compound  symmetry  case  functional  remark  calculated band gap [eV]  observed
In2AsSb  P-4m2  at 3 GPa  rSCAN  doubtful: the gap is so narrow that the bands may be crossed or inverted  0.0  InAs0.50Sb0.50 (alloy, zinc blende, F-43m): band gap = 0.11 eV (film, 5 K, magneto-infrared transmission)
tetragonal TiBaO₃  P4mm  -  DFT-PBEsol  -  1.8  band gap = 3.3 eV
hexagonal AgAu₂Sb  P-6m2  -  PBE+D3(BJ)  -  0.0  -
In2AlP3  I-4m2  -  WC  -  1.0  -
tetragonal GaInAs₂  P-4m2  on the lattice of InGaP2  DFT (r2SCAN)  -  1.0  Ga0.5In0.5As (alloy): band gap = 0.8 eV (polycrystal, 100 K, direct, n = 5e16 to 2.5e18 cm-3, photoconductivity)
Ba2OI2  Ibam  -1.5% biaxial strain in the (001) plane  DFT-PBE  -  3.1  -
LiAg2H6  P321  -  DFT (LDA)  -  0.0  -
orthorhombic TaPb₂BiO₆  Amm2  -  hybrid DFT (HSE06)  -  2.6  -
orthorhombic GeSiO₄  Cmmm  +1% biaxial strain in the (100) plane  HSE06@PBE  -  4.7  -
orthorhombic Sn₂CdBa  Amm2  -  DFT-PBE  -  0.0  -
orthorhombic Ge₂SnSiO₈  Immm  -2.4% biaxial strain in the (010) plane, other dimensions held  DFT-PBEsol  -  2.5  -
cubic Li₄Nb₃Ti  Im-3m  -  DFT (r2SCAN)  -  0.0  -
Hf4NbC5  I4/mmm  -  MS2  -  0.0  -
hexagonal AlInO₃  P6₃/mmc  on the lattice of LuAlO3  HSE06@PBE  -  3.6  -
CaHg2P2  I4/mmm  -  DFT (r2SCAN)  -  0.0  -
orthorhombic TiSrO₃  Amm2  on the lattice of BaTiO3  GW (G0W0@PBE)  -  4.3  unstrained TiSrO3 (Pm-3m): band gap = 3.2 eV (298 K)
tetragonal TiPbO₃  -  -0.8% biaxial strain in the (001) plane  revTPSS  -  1.6  -
HfVAlC  P-3m1  P-3m1 order with 25% unlike pairs  LDA (VWN)  -  0.0  -
hexagonal ReSTe  P6₃mc  -  PBE+D3(BJ)  -  0.0  -
trigonal SnTiS₄  P-3m1  +1.6% biaxial strain in the (0001) plane  GW (G0W0@PBE)  -  1.1  -
cubic AlB₃P₄  P-43m  +4.5% uniaxial strain along [111]  hybrid DFT (HSE06)  -  1.3  -
orthorhombic WC  Cmcm  on the lattice of WB  optB86b-vdW  -  0.0  unstrained WC (P-6m2): band gap = 0 eV (a metal, no gap)
tetragonal SnZrBa₂O₆  P4/mmm  -  DFT-PBEsol  -  2.3  BaZr0.5Sn0.5O3 (alloy, Pm-3m): band gap = 4.2 eV (UV-vis diffuse reflectance at room temperature)
rhombohedral AlInN₂  R-3m  on the lattice of ScAlN2  DFT (r2SCAN)  -  3.0  Al0.5In0.5N (alloy, wurtzite, P63mc): optical gap = 2.56 eV (film, sputtered on sapphire, degenerate n-type 10^20-10^21 cm-3, Burstein-Moss shifted)